Simulation summary

C15 Laves phase BaPd2 in Fd-3m, No. 227, Cu substitutional on Pd (CuPd), 1 in 16 by DFT (PBE) (remark: doubtful) → DOS near EF (about ±0.4 eV) 0.331 states/eV per atom
InGaP2 in P3m1, (11-20) surface, 4.0 Å film by AM05 → EA 3.52 eV
trigonal Ga3AsSb2 in P3m1, No. 156, Mg substitutional on Ga (MgGa) (next to 3 As and 1 Sb), 1 in 12 by DFT (PBE) (remark: doubtful: it includes the strain energy of another functional's geometry) → energy of substitution -0.22 eV
tetragonal ordered CdSe0.5S0.5 in P-4m2, No. 115 by PET-OMAD-S (machine-learned potential) → maximum zone-centre phonon frequency ω_max of the modelled cell 265.3 1/cm, ΔE_mix vs. F-43m CdSe and F-43m CdS 5.268 meV atom⁻¹
hexagonal RbAu4In6 in P-6m2, No. 187 by r2SCAN meta-GGA → a 8.190 Å, c lattice constant 4.480 Å; vs experiment: a = 8.079, c = 4.486 Å (293 K, diffraction)
hexagonal ZnS, (10-10) face, 13.1 Å film by DFT (PBE) (remark: doubtful: it includes the strain energy of another functional's geometry) → surface energy 0.37 J/m^2
trigonal ordered Mg0.25Zn0.75S0.5Te0.5 in P3m1, No. 156, (11-20) face, 4.2 Å film by DFT (PBE) → surface energy 0.20 J/m^2
monoclinic In3Ga3Se4Te2 in Cm, No. 8 by PET-MAD-S 1.6+D3(BJ) (machine-learned potential) (remark: without LO-TO splitting) → highest optical phonon frequency at Γ 292 1/cm
In2S2Se in C2, (100) surface, 4.9 Å film by DFT (PBE) → EA 5.26 eV
orthorhombic ordered Si0.5Ge0.5O2 in Cmmm, No. 65, (0 1 0) face, 9.3 Å film by HSE06@PBE → calculated minimum direct band gap 3.630 eV
hexagonal ordered Ge1.5Si1.5N4 in P-6, No. 174, neutral N vacancy (VN) (next to 2 Ge and 1 Si), 28-atom cell, from the pure elements by PET-MAD-S 1.6+D3(BJ) (machine-learned potential) → defect formation enthalpy ΔHf 3.50 eV
MnFe2Co in Imm2, (010) surface, 4.0 Å film by DFT (PBE) → surface energy 2.32 J/m^2
cubic Sc4Co7Ge6 in Im-3m, No. 229, Si substitutional on Ge (SiGe), 8.33% Si by DFT-LDA → a 7.650 Å, average nearest-neighbor distance at the 5-coordinate dopant site 2.333 Å, volume change per atom -0.399 %
TaNbC in P3m1, Hf substituting for Nb, 11.1% Hf by DFT (PBE) → a 3.134 Å, c lattice constant 4.992 Å, average nearest-neighbor distance at the 3-coordinate dopant site 2.256 Å, volume change per atom 0.622 %
monoclinic TaAl4 in C2/m, No. 12 by WC → DOS near EF (about ±0.4 eV) 0.509 states/eV per atom
W2MoTeS3Se2, sheet by HSE06@PBE → calculated E_gap 1.97 eV
rock-salt ScN in Fm-3m, neutral N interstitial, 54-atom cell, Sc-rich by PET-OMat-S (machine-learned potential) → defect formation enthalpy ΔHf 7.55 eV
1T-HfSe2, 2D sheet, 3 layers by DFT-LDA → EA 5.37 eV
orthorhombic TaW2 in Fmmm, No. 69, (0 0 1) face, 6.7 Å film by DFT (PBEsol) → work function Φ 4.95 eV
rhombohedral Y2O3 in R-3c, No. 167, (0001) face, 5.1 Å film by MACE-MPA-0+D3(BJ) (machine-learned potential) → surface energy 1.62 J/m^2; vs experiment: Y2O3 (cubic, Ia-3): mean surface energy = 1.66 J/m² (surface enthalpy)
4H-Ag in P63/mmc, Pt substituting for Ag (site 2 of 2), 6.25% Pt by DFT (PBE) (remark: doubtful) → DOS near EF (about ±0.4 eV) 0.301 states/eV per atom
ordered In0.25Ga0.75Te0.5Se0.25S0.25, 2D sheet by PBE+D3(BJ) (remark: doubtful: it includes the strain energy of another functional's geometry) → formation energy -0.35 eV/atom
monoclinic La8O8TeSSe2 in C2/m, No. 12 by DFT (PBEsol) → formation energy -3.13 eV/atom
rhombohedral TaTiSi2 in R-3m, No. 166 by PET-OMat-S (machine-learned potential) → formation energy -0.28 eV/atom